{"compound": "2H-silicon carbide", "space_group": "P63mc, #186", "system": "uniaxial [0001] strain of -0.5%", "method": "HSE06@PBE", "computed Eg [eV]": 3.23, "experiment": "unstrained SiC (2H, P63mc): band gap 3.3 eV (298 K, indirect, approximate)"}
{"compound": "SiGe", "space_group": "P3m1", "system": "+1% uniaxial strain along [0001]", "method": "GGA-PBE", "V/N [A^3/atom]": 22.1}
{"compound": "orthorhombic NaY2CuS4", "space_group": "Cmcm, #63", "method": "GGA-PBEsol", "remark": "doubtful", "average high-frequency dielectric constant": 6.954}
{"compound": "InBNSb", "space_group": "R3m", "method": "GGA-PBEsol", "V/N [A^3/atom]": 17.1}
{"compound": "h-BN-type magnesia", "system": "at 8 GPa", "method": "r²SCAN", "lowest optical phonon frequency at Γ (imaginary shown as negative) [cm-1]": 309.8}
{"compound": "monoclinic ZrPtS4", "space_group": "P2/m, #10", "system": "+3% [010] uniaxial strain, lateral dimensions fixed", "method": "DFT-LDA", "mh* (harmonic average over directions) [m_0]": 0.510}
{"compound": "LiInSe2", "space_group": "P3m1", "method": "GGA-PBEsol", "formation energy per atom [eV atom⁻¹]": -0.77}
{"compound": "orthorhombic Pb3TiZr2O9", "space_group": "Cmmm, #65", "system": "at 12 GPa", "method": "r2SCAN+rVV10", "remark": "doubtful", "mh* (harmonic average over directions) [m_0]": 0.458}
{"compound": "rhombohedral HfWCN", "space_group": "R3m, #160", "system": "at 15 GPa", "method": "GGA-PBE", "V/N [A^3/atom]": 10.7}
{"compound": "cubic thallium monoselenide (TlSe)", "space_group": "Fm-3m, #225", "method": "DFT-LDA", "V/N [A^3/atom]": 25.2, "experiment": "TlSe (I4/mcm): volume 28.02 Å³/atom (diffraction)"}
{"compound": "orthorhombic PbGeO4", "space_group": "Cmmm, #65", "method": "GGA-PBEsol", "formation energy per atom [eV atom⁻¹]": -1.25}
{"compound": "orthorhombic nickel(II) tungstate (NiWO4)", "space_group": "Cmmm, #65", "system": "magnetic moments reversed on every other (001) plane", "method": "rev-vdW-DF2", "V/N [A^3/atom]": 10.6, "experiment": "NiWO4 (P2/c): volume 10.65 Å³/atom (diffraction)"}
{"compound": "tetragonal Cs2Pb2Cl3I3", "space_group": "P-4m2, #115", "method": "GGA-PBE", "mh* (harmonic average over directions) [m_0]": 0.267}
{"compound": "rhombohedral HgMg4S3Se2", "space_group": "R3m, #160", "method": "HSE", "computed Eg^dir [eV]": 1.808}
{"compound": "orthorhombic KEuPd5Zn5", "space_group": "Cmm2, #35", "method": "revPBE+U", "computed Eg [eV]": 0.00}
{"compound": "trigonal Zn2SSe", "space_group": "P3m1, #156", "system": "biaxial ε∥ = +1%, (0001) plane", "method": "LDA (VWN)", "mh* (harmonic average over directions) [m_0]": 0.277}